First-principles data

Calculations on Al1 Ta2 V3 (space group R-3m, #166) with r²SCAN+D3(BJ) yield an average DOS within approximately ±0.4 eV of the Fermi level of 1.002 states/eV per atom.

Calculations on Al2 Ga1 Lu1 O6 (space group R3m, #160) with DFT-PBEsol yield a low-frequency dielectric constant of 15.8.

Calculations on Ni3 Rh2 (space group I4/mmm, #139) with PBEsol+DMFT yield a largest paramagnetic-state d-shell local moment at long times of 0.289 μB, a largest unscreened (instantaneous) d-shell local moment of 1.267 μB and a quasiparticle mass renormalization of 1.715.

With DFT-PBEsol, we obtain for Ba4 Bi1 O1 P1 (space group I4mm, #107) (remark: without LO-TO splitting) an ω_max(Γ) of 290 cm⁻¹.

With GFN1-xTB (tight binding), we obtain for SC16 gallium arsenide (+1% [001] uniaxial strain) a V/N of 22.2 Å³ per atom. When unstrained GaAs (F-43m) is measured, the volume is 22.59 Å³/atom (diffraction).

With DFT-PBEsol, we obtain for Ag2 Cs1 O8 P2 Sc1 (space group P-3m1, #164) a bulk modulus K of 83 GPa.

Calculations on hexagonal gallium phosphide with MS-B86bl yield a calculated band gap Eg of 1.66 eV. As measured, GaP (P63mc) has a band gap of 2.19 eV (nanostructure, film, 10 K, photoluminescence excitation).

Calculations on Br2 Cl4 Ga1 Ge1 Rb1 (space group C2, #5) with SCAN+rVV10 yield a ΔHf of -1.32 eV/atom.

Calculations on In1 Sr5 (space group R32, #155) with DFT-r2SCAN yield a V/N of 46.6 Å³ per atom.

With DFT-PBEsol, we obtain for pyrite-type iridium oxide an average DOS within approximately ±0.4 eV of the Fermi level of 0.612 states/eV per atom.

Calculations on Ag1 Hf2 Pd1 (space group Fm-3m, #225) with DFT-r2SCAN yield a ΔHf of -0.23 eV/atom.

Calculations on Ge2 Nb1 Si2 W1 (space group Cm, #8) with DFT-r2SCAN yield an intrinsic resistivity at 300 K of 16.7 μΩ-cm.

Calculations on high-pressure δ-vanadium pentoxide (biaxial ε∥ = +1.5%, (010) plane) with DFT-PBEsol yield a strain energy of 3.712 meV atom⁻¹ and a mean in-plane stress σ∥ (positive = tensile) of 3.861 GPa.

Calculations on NaGaSe2 (space group I4/mcm) with DFT-r2SCAN yield a ΔHf of -1.00 eV/atom.

With DFT-PBEsol, we obtain for Sc3Al (space group I4/mmm) a phonon contribution to the basal-plane electrical resistivity at room temperature of 61.27 μΩ-cm, a c-axis electron-phonon resistivity at room temperature of 39.21 μΩ-cm, an e-ph coupling constant of 0.388 and a mean free path of electrons at room temperature of 3.209 nm.

With DFT-HSE06, we obtain for Mo1 N2 Zr1 (space group P312, #149) an average DOS within approximately ±0.4 eV of the Fermi level of 0.239 states/eV per atom.